PET-MAD-S 1.6 (machine-learned potential) run on Sn2F3I (space group Cmcm), +0.5% uniaxial strain along [100] finished: atomic volume = 23 Å³ per atom [experimental value: unstrained Sn2F3I (Cmcm): volume 22.97 Å³/atom (diffraction)]
DFT (PBE) run on Sn3SiGe4 (space group P3m1), +1.5% biaxial strain in the (0001) plane finished: atomic volume = 29 Å³ per atom
rev-vdW-DF2 run on CoPt2NiSi4 (space group Pm), -2% biaxial strain in the (010) plane finished: atomic volume = 13 Å³ per atom
DFT (PBE) run on zinc-blende SiGe (space group F-43m), +2.4% biaxial strain in the (110) plane finished: atomic volume = 23 Å³ per atom
DFT (PBE) run on BaSrTi2O6 (BST50) (space group P4/mmm), +1.5% biaxial strain in the (001) plane finished: atomic volume = 13 Å³ per atom
AM05 run on AgCu2Al2 (space group R3m) finished: atomic volume = 14 Å³ per atom
DFT (PBEsol) run on ZrNb2N3 (space group P-3m1), at 4 GPa finished: atomic volume = 11 Å³ per atom
PBE+U run on Er2GdOsGe3 (space group Cmcm) finished: atomic volume = 21 Å³ per atom
PET-OMAD-S (machine-learned potential) run on ZrTiPd2Si4 (space group Pm) finished: atomic volume = 15 Å³ per atom
DFT (r2SCAN) run on WTaGeSi3 (space group Cm) finished: atomic volume = 14 Å³ per atom
LAK run on GaAl3N4 (space group P3m1), -1.6% uniaxial strain along [0001] finished: atomic volume = 11 Å³ per atom
DFT (PBE) run on SrAl2ZrO6 (space group Imm2) finished: atomic volume = 11 Å³ per atom
rev-vdW-DF2 run on rock-salt GeSe (space group Fm-3m) finished: atomic volume = 23 Å³ per atom [experimental value: GeSe (Pnma): volume 22.57 Å³/atom (diffraction)]
DFT (PBE) run on Ag (space group Fm-3m) finished: atomic volume = 18 Å³ per atom [experimental value: volume 17.05 Å³/atom (293 K, diffraction)]
DFT (PBEsol) run on TiMoVN3 (space group Imm2) finished: atomic volume = 9 Å³ per atom
r2SCAN+D3(BJ) run on Al2PAs (space group P3m1), +1.2% biaxial strain in the (0001) plane finished: atomic volume = 22 Å³ per atom
PET-MAD-S 1.6 (machine-learned potential) run on BiSbTe (space group P3m1), +3% uniaxial strain along [1-100] finished: atomic volume = 35 Å³ per atom
SevenNet-l3i5 (machine-learned potential) run on La2YAlO6 (space group P3m1) finished: atomic volume = 14 Å³ per atom
DFT (PBEsol) run on LiBiS2 (space group Amm2) finished: atomic volume = 22 Å³ per atom
DFT (PBE) run on NaLiAl2O4 (space group Pc), -1% biaxial strain in the (100) plane finished: atomic volume = 12 Å³ per atom
PET-MAD-S 1.6+D3(BJ) (machine-learned potential) run on HfZrTi2S8 (space group P3m1), +3% biaxial strain in the (0001) plane finished: atomic volume = 22 Å³ per atom
DFT (PBEsol) run on cubic perovskite cesium germanium triiodide finished: atomic volume = 40 Å³ per atom [experimental value: CsGeI3 (R3m): volume 42.79 Å³/atom (293 K, diffraction)]
PBE+U run on Rb3FeSn2O7 (space group C2/c) finished: atomic volume = 22 Å³ per atom
PET-OMat-S (machine-learned potential) run on HfVO4 (space group P4/mmm) finished: atomic volume = 10 Å³ per atom